Simulation summary

LDA predicts that AgInS2 (R3m) has an energy relative to the I4̄2d phase of 41.56 meV per atom.

GGA-PBEsol gives HfZrCSe (R3m) ((0001) biaxial strain, ε = -1.2%) a mean atomic volume of 16 Å^3/atom.

CHGNet 0.3.0 (machine-learned potential) gives silver indium vanadium oxide (Ag₂InVO₅) (P4mm) a lowest ω_opt(Γ) (< 0 if imaginary) of -322.3 cm-1.

GGA-PBEsol predicts that a sheet of HfPtSSe3 (+1% biaxial strain in its plane) has a strain-induced change in total energy of 1.845 meV per atom and an average in-plane stress σ_2D (+ tensile, − compressive) of 0.841 N/m.

SevenNet-0 (machine-learned potential) predicts that CuSbOS (R3m) has an elastic tensor component C44 of 2.75 GPa, a Poisson's ratio ν_H in the Hill approximation of 0.421, a longitudinal acoustic velocity (polycrystalline average) of 3.402 km/s, a polycrystalline transverse sound velocity of 1.260 km/s and a Debye temperature Θ_D from the average sound velocity of 160.8 K.

SevenNet-l3i5 (machine-learned potential) predicts that TaVSe2 (R-3m) (remark: doubtful: it relaxed to a cell whose proportions differ from the given one's by over 8%) has a lowest ω_opt(Γ) (< 0 if imaginary) of 35.96 cm-1.

optB88-vdW gives a sheet of ZrSnSe4 (+1% uniaxial strain in its plane, at right angles to a shortest lattice vector) a calculated electronic band gap of 0.0 eV.

PBE0@PBE predicts that Zn₁₀SSe₈Te (Cm) ((001) biaxial strain, ε = -1%) has a calculated electronic band gap of 2.7 eV.

GGA-PBEsol gives CdHgS2 (P3m1) (+2.4% biaxial strain in the (10-10) plane) a strain-induced change in total energy of 6.751 meV per atom and a ⟨σ_∥⟩ (tension positive) of 1.885 GPa.

In the lab, AgSbO3 (R-3) shows a band gap of 2.5 eV (ilmenite, ceramic, 300 K, spectroscopic ellipsometry). GGA-PBE gives ilmenite-type AgSbO₃ (remark: doubtful: the gap is so narrow that the bands may be crossed or inverted) a calculated electronic band gap of 0.1 eV.

LDA+SOC predicts that CsCl-type IrAl has a calculated electronic band gap of 0.0 eV.

GGA-PBEsol predicts that GeHfO₃ (I4/m) has a calculated electronic band gap of 1.8 eV.

SevenNet-l3i5 (machine-learned potential) gives intermetallic LiPd (Pm3̄m) (cell parameters taken from MgPd) an elastic tensor component C11 of 31.98 GPa, an elastic tensor component C12 of 39.58 GPa and an elastic tensor component C44 of 31.79 GPa.

HSE06@PBE predicts that HfGeSi₂O₈ (Imm2) ((001) biaxial strain, ε = +1%) has a calculated minimum direct band gap of 4.515 eV.

Experimentally, PtGe (Pnma) has a volume of 16.14 Å³/atom (diffraction). GGA-PBE predicts that platinum germanide (PtGe) (F4̄3m) has a mean atomic volume of 22 Å^3/atom.

In the lab, Lu2O3 (I213) shows a volume of 14.02 Å³/atom (diffraction). GGA-PBEsol predicts that Lu2O3 (P-3m1) has a mean atomic volume of 12 Å^3/atom.

PBE0 gives tungsten molybdenum silicide (WMoSi₄) (P2) ((100) biaxial strain, ε_∥ = +1.5%, ε_⊥ = 0) (remark: doubtful: the step to a band edge, which was taken from another method's bands, may not hold here) a calculated electronic band gap of 1.0 eV.

In the lab, unstrained CuInO2 (R-3m) shows a volume of 13.60 Å³/atom (diffraction). GGA-PBE gives 2H-CuInO₂ ((0001) biaxial strain, ε = +1.2%) a mean atomic volume of 14 Å^3/atom.

GGA-PBE predicts that intermetallic Fe₂Pt₂Co₃ (I4/mmm) ((100) biaxial strain, ε = +1.5%) has a cell parameter along the c axis of 25.59 Å, a mass density of 12.39 g/cm^3, an average distance from each atom to its closest neighbor of 2.567 Å, a shortest Fe–neighbor distance in the first coordination shell of 2.632 Å, a maximum distance from Fe to its first-shell neighbors of 2.704 Å and a lattice strain Δd/d_0 of the (100) planes of -1.017 %.

GGA-PBEsol predicts that barium calcium fluoride (BaCa₂F₆) (P3̄m1) ((0001) biaxial strain, ε = +0.8%) has an a-axis length of 4.075 Å, a cell parameter along the c axis of 19.47 Å, a mass density of 3.932 g/cm^3, an average distance from each atom to its closest neighbor of 2.368 Å, a shortest F–neighbor distance in the first coordination shell of 2.274 Å and a maximum distance from F to its first-shell neighbors of 3.166 Å.

MACE-MPA-0 (machine-learned potential) predicts that barium calcium ruthenium oxide (BaCaRu₂O₆) (P4/mmm) has a compression modulus of 168 GPa.

LDA predicts that mercury zinc selenide (HgZnSe₂) (P3m1) has a lowest ω_opt(Γ) (< 0 if imaginary) of 30.34 cm-1.

GGA-PBEsol predicts that LuGa2AlO6 (Cm) has a mean atomic volume of 11 Å^3/atom.

r²SCAN gives lead titanium tin oxide (Pb₂TiSnO₆) (P4/mmm) (remark: doubtful) an electron effective mass of 0.78 mₑ.

rev-vdW-DF2 gives WTaSe₂Te₂ (P3m1) a heat of formation of -0.4 eV per atom.

LDA predicts that antiperovskite Cr₃GaN has a Poisson's ratio ν_H in the Hill approximation of 0.297, a longitudinal acoustic velocity (polycrystalline average) of 7.827 km/s, a polycrystalline transverse sound velocity of 4.209 km/s and a Debye temperature Θ_D from the average sound velocity of 638.5 K.

HSE gives half-Heusler TaFeSb (+1.5% uniaxial deformation along [110]) a calculated minimum direct band gap of 2.508 eV.

r²SCAN predicts that a sheet of CdZnCl4 (+2% biaxial strain in its plane) has an EA of 3.7 eV.

PBE+D3(BJ) gives Mo₄S₃Se₂Te₃ (Pm) an a-axis length of 5.684 Å, a unit cell dimension b of 3.309 Å, a cell parameter along the c axis of 13.07 Å, a mass density of 6.902 g/cm^3, an average distance from each atom to its closest neighbor of 2.494 Å and a cell angle beta (conventional cell) of 92.47 degrees.

LDA predicts that Cd₂SeS (P4̄m2) (-1% uniaxial deformation along [100]) has a calculated minimum direct band gap of 0.505 eV.

r²SCAN predicts that fluorite-type CoSi2 (Fm-3m) has a density of states within about 0.2 eV of the Fermi energy of 0.330 states/eV per atom and a Fermi velocity averaged over the Fermi surface of 7.806 10⁵ m/s.

GGA-PBE gives orthorhombic La₂TiO₅ (uniaxial ε_[100] = -3%, ε_⊥ = 0) an average distance from each atom to its closest neighbor of 2.070 Å, a shortest La–neighbor distance in the first coordination shell of 2.376 Å and a maximum distance from La to its first-shell neighbors of 2.587 Å.